Q: What does vdW-DF3-opt2 give for B3 MgTe?
A: The volume is 34 Å³ per atom.
In the lab, MgTe (P63mc) shows a volume of 32.42 Å³/atom (diffraction).